Computed values

Task: estimate the DFT (LDA) result for the chalcopyrite copper aluminium diselenide (110) surface in No. 122 (film thickness 3.9 Å) (remark: doubtful: it includes the strain energy of another functional's geometry).
Answer: E_surf 0.50 J m⁻²

Q: What does rVV10 give for Ge4S2TeSe in Pm?
A: The shear modulus (VRH average) is 14.01 GPa, the modulus of elasticity (Hill average) is 36.04 GPa, the frequency of the highest optical mode at Γ in the computed cell is 283.8 1/cm and the ν (Hill average) is 0.286.

Q: What does DFT (LDA) give for a sheet of YCl in R-3m (3 layers)?
A: The DOS within ~0.2 eV of EF is 1.753 states/eV per atom.

Task: estimate the PBE0 result for hexagonal ordered Sn1.5Ge1.5N4 in No. 174.
Answer: calculated energy gap 2.81 eV

Task: estimate the DFT-PBEsol result for the B27 iron monoboride (001) surface (film thickness 4.0 Å) (remark: doubtful: it includes the strain energy of another functional's geometry).
Answer: E_surf 3.43 J m⁻²

Task: estimate the MACE-MPA-0+D3(BJ) (machine-learned potential) result for an ultrathin sheet of monoclinic WSeS (tungsten sulfoselenide) in No. 12 (N = 2 layers).
Answer: cleaving energy 0.53 J m⁻²

Q: What does r2SCANh give for the monoclinic AgKSb2S4 (100) surface in No. 5 (film thickness 6.8 Å)?
A: The VBM depth below vacuum is 5.30 eV.

Q: What does DFT-PBEsol give for the (11-20) surface of AsP in R3m (16.3 Å film)?
A: The work function φ is 4.86 eV.

Task: estimate the PBE0@PBE result for the (11-20) surface of CuPt-ordered InAlP2 in R3m (8.0 Å film).
Answer: conduction band minimum below the vacuum level 3.54 eV

Task: estimate the SevenNet-l3i5 (machine-learned potential) result for tetragonal barium nickel sulfide (BaNiS2) in No. 129.
Answer: volume 21.9 Å³ per atom
In the lab, BaNiS2 (P4/nmm) shows a volume of 21.82 Å³/atom (diffraction).

Q: What does PET-OMat-S (machine-learned potential) give for a Ni substitutional on Co (Ni(Co)) in rhombohedral cobalt copper silicide (CoCuSi4) in No. 166 (on 1 of 4 sublattice sites)?
A: The substitutional energy is 0.52 eV.

Q: What does DFT-r2SCAN give for the (001) surface of W2MoSi6 in C222 (19.9 Å film) (remark: doubtful: it includes the strain energy of another functional's geometry)?
A: The E_surf is 2.12 J m⁻².

Task: estimate the DFT-PBEsol result for monoclinic LuYGe2O7 in No. 5.
Answer: conduction-band effective mass 0.42 m₀

Q: What does DFT-PBEsol give for the L12 FeNi3 (111) surface in No. 221 (film thickness 8.2 Å)?
A: The work function φ is 5.01 eV.

Q: What does PET-OMAD-S (machine-learned potential) give for the (100) surface of SiWO4 in Cmmm (9.5 Å film)?
A: The E_surf is 1.91 J m⁻².

Task: estimate the DFT-PBE result for a (001)-oriented slab of Ni-Al compound NiAl2 (approximately 12 Å in thickness, {001}-oriented with respect to the parent tetragonal axes).
Answer: DOS within ~0.2 eV of EF 0.490 states/eV per atom

Q: What does DFT-PBEsol give for a (110)-oriented slab of Au (gold) (≈9-Å-thick layer)?
A: The a is 2.902 angstrom and the b-axis lattice constant is 4.104 angstrom.

Q: What does DFT-PBEsol give for a neutral H interstitial in TaMoN2 in P3m1 (32-atom cell)?
A: The DOS within ~0.4 eV of EF is 0.310 states/eV per atom.

Q: What does DFT-PBEsol give for the (100) surface of InGa2N3 in Cmc21 (14.9 Å film)?
A: The E_surf is 1.75 J m⁻².

Q: What does DFT-PBE give for the aragonite-type strontium carbonate (001) surface (film thickness 8.5 Å)?
A: The avg. NN distance rNN is 1.542 angstrom, the vertical distance between the film's topmost and bottommost nuclei is 7.088 angstrom and the shortest interatomic distance is 1.283 angstrom.

Q: What does DFT-PBEsol give for a neutral O self-interstitial (O(i)) in rhombohedral BiInO3 (bismuth indate) in No. 155 (pure-element reservoirs, 30-atom supercell) (remark: doubtful)?
A: The ΔEf is 0.78 eV.

Task: estimate the SevenNet-l3i5 (machine-learned potential) result for defect chalcopyrite zinc gallium telluride.
Answer: volume 31.7 Å³ per atom

Q: What does PBE+D3(BJ) give for a sheet of TaWSe4 in Pmmn (2 layers)?
A: The work function φ is 5.32 eV.

Q: What does MACE-MPA-0 (machine-learned potential) give for a neutral Na interstitial in Na2S in Pnma (24-atom cell, S-rich)?
A: The ΔEf is 2.70 eV.

Q: What does DFT-PBE give for Y2TaNbO8 in P1?
A: The calculated energy gap is 2.91 eV.

Task: estimate the rVV10 result for graphite (C) in P63/mmc.
Answer: a 2.471 angstrom and c-axis lattice parameter 6.723 angstrom
In experiments on it, a = 2.46, c = 6.74 Å (graphite).

Q: What does DFT (LDA) give for hexagonal MoP (molybdenum phosphide) in No. 187?
A: The volume is 13.9 Å³ per atom.
When MoP (P-6m2) is measured, the volume is 14.35 Å³/atom (diffraction).

Task: estimate the revPBE+D3 result for the (11-20) surface of CdZnSeTe in R3m (15.3 Å film).
Answer: VBM depth below vacuum 5.29 eV

Task: estimate the DFT-HSE06 result for TiVNb2O8 in Immm.
Answer: calculated energy gap 0.00 eV

Q: What does DFT-PBEsol give for monoclinic Al2GaScIn2N6 in No. 8?
A: The volume is 12.9 Å³ per atom.

Q: What does DFT-PBE give for beta-cobalt?
A: The magnetic moment is 1.61 μ_B/atom.
Experiment gives it a saturation moment per atom of 1.8 μB (fcc).

Q: What does PBE+D3 give for an ultrathin sheet of rhombohedral BiSbI6 in No. 146 (N = 3 layers)?
A: The conduction band minimum below the vacuum level is 3.94 eV.